* KCuF3 (space group Pm-3m): rVV10 average DOS within approximately ±0.4 eV of the Fermi level 0.337 states/eV per atom
* Ti2Co3NiSi2Ge2 (space group C2): PBEsol average DOS within approximately ±0.4 eV of the Fermi level 0.748 states/eV per atom, mixing energy relative to Ti2Co3NiSi4 and Ti2Co3NiGe4 in the C222 structure 1.652 meV atom⁻¹
* Sr3MgY3S8 (space group R-3m), Se at the S position (SeS) (6-fold site), substituted fraction x = 1/16: SG4 average DOS within approximately ±0.4 eV of the Fermi level 0.185 states/eV per atom
* Y2Cu4GaAl3 (space group C222), Ge at the Al position (GeAl) (4-fold site), substituted fraction x = 1/9: LDA average DOS within approximately ±0.4 eV of the Fermi level 0.473 states/eV per atom
* U2N2Te (space group I4/mmm): PBEsol average DOS within approximately ±0.4 eV of the Fermi level 1.624 states/eV per atom, degree of spin polarisation around E_F 88.14 %, largest local spin magnetic moment μ_spin 1.462 Bohr magnetons
* MnFe4PdNi4 (space group P4mm): optB88-vdW average DOS within approximately ±0.4 eV of the Fermi level 0.940 states/eV per atom, degree of spin polarisation around E_F -24.66 %, largest local spin magnetic moment μ_spin 2.908 Bohr magnetons
* Ni5Ga2Sb (space group I4/mmm), neutral Ga-on-Sb antisite, 32-atom cell: v2-sregTM average DOS within approximately ±0.4 eV of the Fermi level 0.566 states/eV per atom
* Mg14GaSn (space group P4/mmm): HSE06 average DOS within approximately ±0.4 eV of the Fermi level 0.353 states/eV per atom
* Sn3Ge2 (space group C2), neutral Sn vacancy defect (VSn) (site 6 of 6), supercell of 30 atoms: PBEsol average DOS within approximately ±0.4 eV of the Fermi level 0.294 states/eV per atom
* A15 V3Al, Sn at the Al position (Sn_Al), substituted fraction x = 1/8: TPSS average DOS within approximately ±0.4 eV of the Fermi level 1.442 states/eV per atom
* VTeSe4 (space group P-1): rVV10 average DOS within approximately ±0.4 eV of the Fermi level 0.440 states/eV per atom, Hill shear modulus 11.76 GPa, Young's modulus (Voigt–Reuss–Hill average) 30.55 GPa, isotropic Poisson ratio (VRH) 0.298
* Heusler TaCo2Al: LDA (VWN) average DOS within approximately ±0.4 eV of the Fermi level 0.721 states/eV per atom, degree of spin polarisation around E_F -5.70 %, largest local spin magnetic moment μ_spin 0.820 Bohr magnetons; vs expt.: ordered moment = 0.75 μB (for Co)
* Ca2Au4AgAl3 (space group C222): HSE06 average DOS within approximately ±0.4 eV of the Fermi level 0.342 states/eV per atom
* Nb4W2Mo3 (space group P-3m1), Sc at the Nb position (ScNb) (14-fold site), substituted fraction x = 1/16: HSE06 (remark: doubtful: the average over energy may be far from the value at the Fermi level itself, and can even change the other way) average DOS within approximately ±0.4 eV of the Fermi level 0.567 states/eV per atom
* Mn3GaN (space group Pm-3m): PBEsol average DOS within approximately ±0.4 eV of the Fermi level 0.768 states/eV per atom, degree of spin polarisation around E_F -14.92 %, largest local spin magnetic moment μ_spin 0.904 Bohr magnetons; vs expt.: ordered moment = 2.34 μB (cubic, for Mn, 4.2 K)
* ZrMoSeTe3 (space group P3m1), neutral Zr vacancy, 24-atom cell: HSE06 average DOS within approximately ±0.4 eV of the Fermi level 0.050 states/eV per atom